According to CHGNet 0.3.0 (machine-learned potential), rock-salt ZrN (Fm-3m) has an arithmetic mean of the Voigt and Reuss shear moduli of 48.02 GPa, a VRH Young's modulus of 134.3 GPa, an elastic stiffness c11 of 289.9 GPa, an elastic stiffness c12 of 185.1 GPa, an elastic stiffness c44 of 45.30 GPa and a Poisson's ratio from the Hill-averaged bulk and shear moduli of 0.398. As measured, it has a shear modulus of 157 GPa (cubic rocksalt), a Young's modulus of 340 GPa (sound velocity), a C11 of 471 GPa (295 K, neutron scattering), a C12 of 88 GPa (rock salt), a C44 of 138 GPa (rock salt) and a Poisson's ratio of 0.22 (sound velocity).
According to MACE-MPA-0 (machine-learned potential), Mg1 S4 Se1 Zn4 (R3m, rhombohedral) has an arithmetic mean of the Voigt and Reuss shear moduli of 27.55 GPa, a VRH Young's modulus of 72.21 GPa, an elastic stiffness c11 of 103.5 GPa, an elastic stiffness c12 of 49.33 GPa, an elastic stiffness c13 of 36.77 GPa and an elastic stiffness c33 of 119.6 GPa.
According to PET-OMat-S (machine-learned potential), cubic spinel germanium nitride has an arithmetic mean of the Voigt and Reuss shear moduli of 159.2 GPa, a VRH Young's modulus of 381.1 GPa, an elastic stiffness c11 of 351.1 GPa, an elastic stiffness c12 of 138.8 GPa, an elastic stiffness c44 of 208.8 GPa and a Poisson's ratio from the Hill-averaged bulk and shear moduli of 0.197. Experimentally, Ge3N4 (Fd-3m) has a shear modulus of 141 GPa (γ, spinel, nanoindentation).
According to MACE-MPA-0 (machine-learned potential), CoFeNi2 (Pmmm) (remark: not the ground state) has an arithmetic mean of the Voigt and Reuss shear moduli of 101.3 GPa, a VRH Young's modulus of 260.4 GPa, a highest Γ-point phonon frequency of the simulation cell of 279.2 cm⁻¹, a Poisson's ratio from the Hill-averaged bulk and shear moduli of 0.286, a longitudinal sound speed in the polycrystalline material of 6.265 km s⁻¹ and a v_t (polycrystal) of 3.432 km s⁻¹.
At the LDA+U level, rutile titanium dioxide (P4_2/mnm, tetragonal) shows an arithmetic mean of the Voigt and Reuss shear moduli of 113.5 GPa, a VRH Young's modulus of 294.3 GPa, a total-energy difference E − E_P3121 of -340.3 meV atom⁻¹ and a Poisson's ratio from the Hill-averaged bulk and shear moduli of 0.296. As measured, it has a shear modulus of 113.6 GPa (rutile, 298 K), a Young's modulus of 293 GPa (rutile, isotropic average) and a Poisson's ratio of 0.281 (rutile, single crystal, 298 K, Hill average from single-crystal constants, Brillouin scattering).
At the MACE-MPA-0 (machine-learned potential) level, ordered CuTe0.5Se0.5 (P-6m2, hexagonal) (remark: doubtful: it relaxed to a cell whose proportions differ from the given one's by over 8%) shows an arithmetic mean of the Voigt and Reuss shear moduli of 3.85 GPa, a VRH Young's modulus of 11.36 GPa, an elastic stiffness c11 of 89.12 GPa, an elastic stiffness c12 of 71.56 GPa, an elastic stiffness c13 of 65.35 GPa and an elastic stiffness c33 of 89.90 GPa.
At the PET-OMat-S (machine-learned potential) level, zirconium niobium tantalum silicide (ZrNb2TaSi8) (C222, orthorhombic) shows an arithmetic mean of the Voigt and Reuss shear moduli of 117.5 GPa, a VRH Young's modulus of 283.2 GPa, a Poisson's ratio from the Hill-averaged bulk and shear moduli of 0.205, a longitudinal sound speed in the polycrystalline material of 7.136 km s⁻¹, a v_t (polycrystal) of 4.347 km s⁻¹ and an elastic Debye temperature θ_D of 577.2 K.
According to SevenNet-0 (machine-learned potential), barium strontium lead oxide (BaSrPb2O6) (P4/mmm, tetragonal) has an arithmetic mean of the Voigt and Reuss shear moduli of 41.98 GPa, a VRH Young's modulus of 110.6 GPa, an elastic stiffness c11 of 211.4 GPa, an elastic stiffness c12 of 45.49 GPa, an elastic stiffness c13 of 44.52 GPa and an elastic stiffness c33 of 213.7 GPa.
At the Stillinger-Weber (force field) level, Cd4 Hg3 Se1 Te6 (R3m, rhombohedral) shows an arithmetic mean of the Voigt and Reuss shear moduli of 18.38 GPa, a VRH Young's modulus of 48.39 GPa, an elastic stiffness c11 of 70.69 GPa, an elastic stiffness c12 of 31.69 GPa, an elastic stiffness c13 of 29.33 GPa and an elastic stiffness c33 of 73.49 GPa.
At the DFT (PBEsol) level, zinc-blende gallium nitride (F-43m, cubic) shows an arithmetic mean of the Voigt and Reuss shear moduli of 105.4 GPa, a VRH Young's modulus of 266.4 GPa, an energy relative to wurtzite of 5.94 meV atom⁻¹, a Poisson's ratio from the Hill-averaged bulk and shear moduli of 0.263 and an empirically predicted hardness H_V of 15.92 GPa. Experimentally, it has a Knoop hardness of 1830 kgf/mm² (zincblende). Experimentally, GaN (F-43m) has a Young's modulus of 293 GPa (film, Berkovich nanoindentation). Experimentally, GaN (P63mc) has a shear modulus of 120 GPa (isotropic average) and a Poisson's ratio of 0.18 (single crystal, 298 K).
At the PBE+D4+SOC level, β-indium monoselenide shows an arithmetic mean of the Voigt and Reuss shear moduli of 14.47 GPa, a VRH Young's modulus of 36.98 GPa, an elastic stiffness c11 of 63.05 GPa, an elastic stiffness c12 of 21.16 GPa and an elastic stiffness c13 of 12.79 GPa.
At the SevenNet-l3i5 (machine-learned potential) level, hafnium titanium nickel silicide (HfTiNiSi2) (I-4m2, tetragonal) shows an arithmetic mean of the Voigt and Reuss shear moduli of 30.31 GPa, a VRH Young's modulus of 84.73 GPa, an elastic stiffness c11 of 156.3 GPa, an elastic stiffness c12 of 151.0 GPa, an elastic stiffness c13 of 96.22 GPa and an elastic stiffness c33 of 246.4 GPa.
At the PET-OMAD-S (machine-learned potential) level, B2 potassium iodide shows an arithmetic mean of the Voigt and Reuss shear moduli of 6.65 GPa, a VRH Young's modulus of 17.22 GPa, an elastic stiffness c11 of 33.13 GPa, an elastic stiffness c12 of 4.44 GPa, an elastic stiffness c44 of 3.74 GPa and a Poisson's ratio from the Hill-averaged bulk and shear moduli of 0.295. In experiments on KI (Fm-3m), the shear modulus is 5.9 GPa (298 K, Hill average of single-crystal elastic constants, ultrasonic) and the Young's modulus is 15 GPa (polycrystal, 298 K). In experiments on KI (rock salt, Fm-3m), the Poisson's ratio is 0.289 (single crystal, 295 K, Hill average of single-crystal constants, ultrasonic pulse).
According to MACE-MPA-0 (machine-learned potential), InGaAs2 (P-4m2) (on the lattice of InGaP2) has an arithmetic mean of the Voigt and Reuss shear moduli of 25.53 GPa, a VRH Young's modulus of 70.06 GPa, an elastic stiffness c11 of 135.2 GPa, an elastic stiffness c12 of 54.69 GPa, an elastic stiffness c13 of 83.49 GPa and an elastic stiffness c33 of 109.3 GPa.
According to MACE-MPA-0 (machine-learned potential), Ti3Nb2N5 (R-3m) has an arithmetic mean of the Voigt and Reuss shear moduli of 140.1 GPa, a VRH Young's modulus of 359.4 GPa, an elastic stiffness c11 of 466.6 GPa, an elastic stiffness c12 of 169.9 GPa, an elastic stiffness c13 of 215.6 GPa and an elastic stiffness c33 of 356.6 GPa.
At the DFT-LDA level, 2H-tungsten ditelluride shows an arithmetic mean of the Voigt and Reuss shear moduli of 43.24 GPa, a VRH Young's modulus of 103.2 GPa, an elastic stiffness c11 of 159.6 GPa, an elastic stiffness c12 of 35.12 GPa and an elastic stiffness c13 of 19.05 GPa. Experimentally, WTe2 (Pmn21) has a Young's modulus of 149.1 GPa (monolayer).